Computed values

WCu₃Al₂ (P6₃/mmc, #194) by HSE06 => D(E) averaged from about 0.4 eV below to about 0.4 eV above EF 0.287 states/eV per atom
TaRuCoGa (F-43m), +2% biaxial strain in the (111) plane by HISS => magnetization M 0.25 μB/atom
Ba₂IrNiCd₄ (Amm2, #38) by SevenNet-l3i5 (machine-learned potential) => wavenumber of the lowest-lying optical phonon at the Brillouin zone centre (negative if imaginary) 45.07 cm-1
Y₃ScIn₄ (Im-3m, #229) by PET-OMAD-S (machine-learned potential) => Hill-averaged shear modulus GH 21.56 GPa, Hill-averaged Young's modulus 57.95 GPa, elastic stiffness c11 69.24 GPa, elastic stiffness c12 58.33 GPa, elastic stiffness c44 48.74 GPa, Poisson's ratio νH in the Hill approximation 0.344
RbK3I4 (Cmmm) by r2SCAN => vt (polycrystal) 1.406 km s⁻¹, Debye temperature from elastic wave velocities 130.0 K
BaZn₃Si (P4/nmm, #129) by r2SCAN => D(E) averaged from about 0.2 eV below to about 0.2 eV above EF 0.385 states/eV per atom
C₇H₃BrN₄ (P2₁, #4), at 1.5 GPa by RS-DDH => calculated direct band gap 4.792 eV
Cs₂SCl₂Br₄ (I4/mmm, #139) by PBEsol => electron effective mass m* 0.44 m0
ordered Zr₀.₅Ti₀.₅Co (P4₂/mmc, #131) by r2SCAN => E_f -0.35 eV per atom
Ti2Fe2Ir2SnAl (P-4m2), -1% uniaxial strain along [110] by HISS => calculated energy gap 0.00 eV
SrYLuF8 (C2/c) by r²SCANh (remark: doubtful: it includes the strain energy of another functional's geometry) => relative energy vs. C2 ordering -0.262 meV atom⁻¹
WCoGe (Pnma) by r2SCAN => average volume per atom 13.2 Å³/atom
V₈Zn (I4/mmm, #139) by PBEsol => average volume per atom 13.0 Å³/atom
PuSb (Fm-3m) by LDA (VWN) => magnetization M 2.50 μB/atom [experimental value: saturation moment per atom = 0.34 μB (single crystal, 5 K, SQUID magnetization)]
Zr3TaSb2As2 (P-6m2) by rMS-RPBEl => calculated energy gap 0.00 eV
PrScOS₂ (P4/nmm, #129) by HSE06 => magnetization M 0.39 μB/atom
pyrochlore bismuth stannate (Fd-3m, #227) by PET-OMAD-S (machine-learned potential) => average volume per atom 13.6 Å³/atom
RhCo₇ (Fm-3m, #225) by SOGGA (remark: doubtful: it includes the strain energy of another functional's geometry) => E_f 0.06 eV per atom
AlB2-type tantalum diboride (P6/mmm, #191) by r2SCAN (remark: without LO-TO splitting) => maximum zone-center phonon frequency (no LO-TO splitting) 808 cm-1
Na₄SnP₂ (R-3m, #166) by MACE-MPA-0 (machine-learned potential) => E_f -0.22 eV per atom
Eu₄PdCuZn₂ (P-6m2, #187) by HSE03 (remark: doubtful) => D(E) averaged from about 0.2 eV below to about 0.2 eV above EF 0.666 states/eV per atom
silica (P6₃22, #182), -2.4% uniaxial strain along [11-20] by HSE06 (remark: doubtful: the cells may differ in a second way, such as a distortion that only some of them made, so their differences needn't come from the stated change) => orientationally averaged effective hole mass (harmonic average) 1.862 m0, strain energy Es 1.438 meV atom⁻¹, applied uniaxial stress (σ > 0 for tension) -1.107 GPa
ZnLa5S8 (I-4) by PBEsol (remark: without LO-TO splitting) => maximum zone-center phonon frequency (no LO-TO splitting) 280 cm-1
CaPbMo₂O₈ (I-4, #82) by MACE-MPA-0 (machine-learned potential) => average volume per atom 14.8 Å³/atom
Cu₂CrSe₄ (C2, #5) by PBEsol+DMFT => calculated energy gap 0.00 eV
CuAu-ordered copper aluminum disulfide by r2SCAN => calculated energy gap 1.99 eV [experimental value: CuAlS2 (chalcopyrite, I-42d): band gap = 3.46 eV]
GaBPAs (R3m, #160), +1.2% biaxial strain in the (0001) plane by evGW0@r²SCAN => calculated direct band gap 1.993 eV
SrMg₂Ag₂ (I4/mmm, #139), on the lattice of SrMg2Zn2 by HSE06 => calculated energy gap 0.00 eV
Co₂Pt₂Ni₇ (C2/m, #12) by EAM (force field) => incompressibility 192 GPa
In₄BiAs₂Sb (P-4m2, #115) by HSE06 => calculated energy gap 0.00 eV
Ti₃HfC₃ (Cmcm, #63) by r2SCAN => average volume per atom 12.1 Å³/atom
willemite-type zinc germanate, -2% uniaxial strain along [0001] by rigid-ion Morse (force field) (remark: without LO-TO splitting) => maximum zone-center phonon frequency (no LO-TO splitting) 889 cm-1 [experimental value: unstrained Zn2GeO4 (R-3): highest zone-centre phonon = 802 cm⁻¹ (micro-Raman)]